Computed values

formula, space group, case, method, calculated band gap [eV], experiment
LaIrPt, "P-6m2, no. 187", at the lattice parameters of LaIrNi, PBEsol, 0.00, -
WC-type molybdenum phosphide, -, +1.5% biaxial (0001) strain at constant perpendicular cell length, PBEsol, 0.00, "unstrained MoP (P-6m2): band gap 0 eV (a metal, no gap)"
BaSr5O6, "P-62m, no. 189", -, DD-r2SCANH, 5.49, -
GaAl2As2Sb, Imm2, +3.6% biaxial strain in the (010) plane, r²SCAN, 1.09, -
La4RuCu, "Cmmm, no. 65", at the lattice parameters of La4RuIr, HSEsol, 0.00, -
In2PSb, "R3m, no. 160", -, HISS, 0.26, -
TiIr, "Cmmm, no. 65", "(001) biaxial strain, ε = +1.5%", HSE06, 0.00, "unstrained TiIr (phase not stated): band gap 0 eV (a metal, no gap)"
Ti4BN3, Pm-3m, on the lattice of Hf4BN3, mBEEF, 0.00, -